DFT results

When hexagonal Hf2S (dihafnium sulfide) in P6_3/mmc, no. 194 (under biaxial strain of +1.2% in the (10-10) plane) is calculated with HSE06, the calculated bandgap energy is 0.00 eV. We ran HSE06 on BaYZn4 in Immm (remark: doubtful: it relaxed to a cell whose proportions differ from the given one's by over 8%) and found that its calculated bandgap energy is 0.00 eV. We ran r2SCAN on Ta3Nb3As3Sb2P in C2 (-1.5% biaxial strain in the (001) plane) (remark: without LO-TO splitting) and found that its ω_max(Γ) is 347 cm^-1. When triclinic GaAsSe3Te in P1, no. 1 is calculated with PBEsol, the mean atomic volume is 30.6 Å3/atom. When rhombohedral MgZrN2 in R-3m, no. 166 is calculated with r2SCAN, the mean atomic volume is 11.4 Å3/atom. When hexagonal BCl3 (boron trichloride) in P6_3/m, no. 176 (at a pressure of 2 GPa) is calculated with PET-OMat-S+D3(BJ) (machine-learned potential), the lowest zone-centre optic mode frequency (negative when imaginary) is 29.67 cm^-1. When hexagonal ordered Cd0.5Hg0.5O in P6_3/mmc, no. 194 is calculated with HSE06, the calculated bandgap energy is 1.99 eV. When tetragonal ScOBr (scandium oxybromide) in P4/nmm, no. 129 is calculated with GW (G0W0@r2SCAN), the calculated minimum direct band gap is 6.364 eV. When trigonal Ge2SSe2Te in P3m1, no. 156 (using the Zr2SSe2Te cell parameters) is calculated with HISS+SOC, the mean density of states in a window of roughly ±0.2 eV centred on E_F is 0.240 states/eV per atom. When orthorhombic Co4GaAl2Sn in Pmmm, no. 47 is calculated with PET-OMat-S (machine-learned potential), the polycrystalline shear modulus in the Voigt-Reuss-Hill approximation is 57.58 GPa, the Young's modulus (Voigt–Reuss–Hill average) is 153.8 GPa, the highest zone-center phonon frequency of the computed cell is 313.3 cm^-1, the formation energy referenced to the Pmmm phases of Co4GaAl3 and Co4GaSn3 is 35.50 meV per atom, the Poisson's ratio (Hill) is 0.336 and the aggregate compressional wave velocity V_P is 5.468 km/s. We ran r2SCAN+rVV10 on tetragonal La3FeIn in P4mm, no. 99 and found that its heat of formation is -0.17 eV/atom. We ran PET-OMat-S (machine-learned potential) on BaSbSi in P-6m2 and found that its heat of formation is -0.36 eV/atom. We ran MACE-MPA-0+D3(BJ) (machine-learned potential) on MgHgZn3S3Te2 in Cm and found that its heat of formation is -0.63 eV/atom. We ran HSE06 on tetragonal ordered Sr0.5Ca0.5Ag in P4/mmm, no. 123 and found that its calculated bandgap energy is 0.00 eV. When monoclinic ZrSe2Br2 in C2/m, no. 12 is calculated with GW (G0W0@PBEsol), the calculated minimum direct band gap is 2.321 eV. When Nb3Zn in Pm-3m is calculated with SG4, the mean atomic volume is 16.6 Å3/atom. We ran mBJ on trigonal SrSbBiO6 in P312, no. 149 and found that its calculated minimum direct band gap is 3.319 eV. We ran r2SCAN on ZnY2GeO6 in R-3 and found that its electron effective mass is 0.51 m0. We ran rev-vdW-DF2 on tetragonal Ba2SrIn in P4/mmm, no. 123 (remark: without LO-TO splitting) and found that its ω_max(Γ) is 93 cm^-1. We ran PET-OMat-S+D3(BJ) (machine-learned potential) on AlAsO4 in I41md and found that its lowest zone-centre optic mode frequency (negative when imaginary) is 118.4 cm^-1, its average lattice thermal conductivity at 300 K is 26.60 W/m·K, its phonon thermal conductivity κ_ph in the plane normal to c at 300 K is 24.74 W/m·K, its c-axis κ_lat at 300 K is 30.31 W/m·K and its average lattice thermal conductivity of the isotopically pure crystal at 300 K is 26.63 W/m·K. When VNi2Ag in P4/mmm is calculated with vdW-DF2, the mean atomic volume is 14.3 Å3/atom. When orthorhombic Ta3Ir5 in Amm2, no. 38 is calculated with r2SCAN, the heat of formation is -0.63 eV/atom. When cubic ScHfRuCu in F-43m, no. 216 is calculated with SOGGA, the mean atomic volume is 16.2 Å3/atom. Measurements on unstrained GaTaO4 (P2/c) find a band gap of 4.61 eV (powder, diffuse reflectance). When wolframite-type gallium tantalate in P2/c, no. 13 (+1% [100] uniaxial strain) is calculated with HSE06, the calculated bandgap energy is 5.18 eV. We ran PET-OMat-S (machine-learned potential) on RbLi2Bi in R3m (remark: without LO-TO splitting) and found that its ω_max(Γ) is 355 cm^-1. When monoclinic ordered Sr3As0.5P1.5 in Cm, no. 8 is calculated with HSE06 (remark: doubtful: it relaxed to a cell whose proportions differ from the given one's by over 8%), the electron effective mass is 0.73 m0. When SrCaAu2Zn in Imm2 is calculated with AM05, the mean density of states in a window of roughly ±0.2 eV centred on E_F is 0.467 states/eV per atom. We ran HSE06 on Ca3NP in P63/mmc (remark: without LO-TO splitting) and found that its ω_max(Γ) is 655 cm^-1. We ran HSE06 on rhombohedral Ni5AuSn6 in R-3, no. 148 (under biaxial strain of -0.75% in the (0001) plane) and found that its calculated bandgap energy is 0.00 eV. When rhombohedral Sr2Pt3Zn in R-3m, no. 166 is calculated with AM05, the calculated bandgap energy is 0.00 eV. When hexagonal Zr6PtSb2 in P-62m, no. 189 (under biaxial strain of +2.4% in the (11-20) plane) is calculated with PBEsol, the lowest zone-centre optic mode frequency (negative when imaginary) is 91.73 cm^-1. We ran r2SCAN on triclinic Zn4Si3GeN8 in P1, no. 1 and found that its mean atomic volume is 10.5 Å3/atom.